Simulation summary

Bi2I4O13 in P212121 was studied in HSEsol, where its calculated E_g (direct) equals 4.45 eV.
Within B3LYP, Nb2Cs3AsSe11 in Cc is found to have a calculated E_g (direct) of 2.50 eV.
Cs2Ba3P4O14 in P212121 was studied in PBEsol, where its calculated E_g (direct) equals 4.91 eV.
Within HSE06, NbGdBa2O6 double perovskite in I4/m is found to have a calculated E_g (direct) of 4.61 eV.
cubic BaF2 in Fm-3m was studied in HSEsol, where its calculated E_g (direct) equals 8.96 eV. Experimentally, BaF2 (Fm-3m) has a smallest direct gap of 11.0 eV (far-UV reflectance).
Within HSE06+D3, Nb3CuO8 in P21/c is found to have a calculated E_g (direct) of 2.05 eV. When it is measured, the smallest direct gap is 1.45 eV (powder, optical absorption edge).
magnetoplumbite (Fe12PbO19) was studied in r²SCAN0, where its calculated E_g (direct) equals 4.52 eV.
rhombohedral perovskite CsGeI3 was studied in MS2, where its calculated E_g (direct) equals 0.74 eV. In the lab, it shows a band gap of 1.6 eV.
NbBiO4 in Pnna was studied in HSE06, where its calculated E_g (direct) equals 4.53 eV. Experimentally, NbBiO4 (P-1) has an optical gap of 3.36 eV (at an unstated temperature, by diffuse reflectance, on a polycrystal).
Within LAK, SmCsGeSe4 in P212121 (remark: 4f levels left out) is found to have a calculated E_g (direct) of 2.29 eV. In experiments on SmCsGeSe4 (P212121), the band gap is 2.2 eV (orthorhombic).
Within HSE06 with spin-orbit coupling, Ag2KPS4 in I-42m (using the r²SCAN-relaxed structure) is found to have a calculated E_g (direct) of 2.80 eV.
CaC2 in I4/mmm was studied in OFR2, where its calculated E_g (direct) equals 2.35 eV.
ferberite (FeWO4) in P2/c was studied in HSE06+D3 (remark: D3 may have made this false), where its calculated E_g (direct) equals 2.33 eV.
C40 CrSi2 in P6222 was studied in vdW-DF-cx, where its calculated E_g (direct) equals 0.54 eV. In experiments on it, the smallest direct gap is 0.67 eV (optical absorption).
Within r²SCAN0, tetragonal TlInSe2 in I4/mcm is found to have a calculated E_g (direct) of 2.09 eV. When TlInSe2 (I4/mcm) is measured, the smallest direct gap is 1.36 eV (TlSe type, single crystal, forbidden direct transition fit, optical absorption).
Ni3TeO6 in R3 (geometry: r2SCAN+U) was studied in HSE06, where its calculated E_g (direct) equals 3.45 eV. As measured, it has an optical gap of 2.6 eV (roughly, the onset of strong interband transitions, at 4.2 and 300 K, from optical transmittance, on a single crystal).
ZrGeTe4 in Cmc21 was studied in r²SCAN, corrected for spin-orbit coupling, where its calculated E_g (direct) equals 0.59 eV.
ZrSe3 in P21/m (lattice parameters and atomic positions from r2SCAN+rVV10) was studied in HISS, where its calculated E_g (direct) equals 1.72 eV.
Within r2SCAN, terbium iron garnet (Fe5Tb3O12) (remark: 4f levels left out) is found to have a calculated E_g (direct) of 1.63 eV.
Ag2In2GeSe6 in Cc (on the r2SCAN+rVV10 structure) was studied in G0W0@r²SCAN, where its calculated E_g (direct) equals 1.49 eV. In the lab, it shows a band gap of 1.62 eV (100 K, optical absorption edge).
Within an optimally tuned hybrid with spin-orbit coupling, Tl3AsSe3 in R3m (lattice parameters and atomic positions from r2SCAN+rVV10) is found to have a calculated E_g (direct) of 0.97 eV. In the lab, it shows a band gap of 1.3 eV.
Within vdW-DF2, Ba5(BO3)3F in Pnma is found to have a calculated E_g (direct) of 3.68 eV. Experiment gives it an optical gap of 5.3 eV (orthorhombic, Sr5(BO3)3F type, single crystal, 300 K, optical absorption).
Within PBE0, SrHI3O9 in P21/c is found to have a calculated E_g (direct) of 5.50 eV.
Pb2KCl5 in P21/c (lattice parameters and atomic positions from r2SCAN+rVV10) was studied in evGW0 (remark: it relaxed far from the starting structure), where its calculated E_g (direct) equals 5.98 eV. Measurements on it find a band gap of 4.79 eV (monoclinic).